DFT results

Compound & Symmetry & Case & expt. & Theory & Remark & Result \\
\hline
Ti3Si4C7 & R3m & - & - & r2SCAN+D3(BJ) & - & calculated smallest direct gap 1.449 eV \\
BAl$_{3}$Sb$_{4}$ & R3m & at 1.5 GPa & - & hybrid DFT (HSE06) & doubtful & calculated smallest direct gap 0.249 eV \\
InAlPAs & R3m & +1% biaxial strain in (0001), no Poisson relaxation & - & DSH & - & calculated smallest direct gap 1.989 eV \\
CaBiAsO$_{6}$ & P312 & ε$_{biax}$ = +0.5% in the (11$\bar{2}$0) plane & - & DFT (r2SCAN) & - & calculated smallest direct gap 2.389 eV \\
Cd$_{2}$Mg$_{3}$S$_{2}$Te$_{3}$ & R3m & ε$_{biax}$ = -1% in the (0001) plane & - & hybrid DFT (HSE06) & - & calculated smallest direct gap 1.448 eV; energy relative to the unstrained cell 1.475 meV/atom; mean in-plane stress, positive in tension -0.794 GPa \\
RbHI$_{2}$ & I4/mcm & in the CsHI$_{2}$ lattice & - & DFT (PBEsol) & - & calculated smallest direct gap 3.610 eV \\
SnO2 & I-4 & - & SnO2 (P42/mnm): band gap 3.6 eV (bulk) & HSEsol & - & calculated smallest direct gap 4.045 eV \\
Cu2GaAsSe4 & I-42m & - & - & mBEEF & - & calculated smallest direct gap 0.643 eV \\
Cu$_{2}$SiSe$_{2}$Te & Imm2 & in the Cu$_{2}$GeSe$_{2}$Te lattice & - & r2SCAN-L & - & calculated smallest direct gap 0.259 eV \\
CuHg$_{2}$AlS$_{4}$ & I$\bar{4}$2m & - & - & hybrid DFT (HSE06) & - & calculated smallest direct gap 1.485 eV \\
zinc molybdate & P2$_{1}$/c & ε$_{biax}$ = -1.5% in the (001) plane & ZnMoO4 (P2/c): optical gap 3.17 eV (at an unstated temperature, by optical absorption, on a powder of microcrystals) & DFT (r2SCAN) & - & calculated smallest direct gap 4.638 eV \\
ScAlN2 & R-3m & -2.4% uniaxial strain along [11-20] & - & GLLB-SC & - & calculated smallest direct gap 3.858 eV \\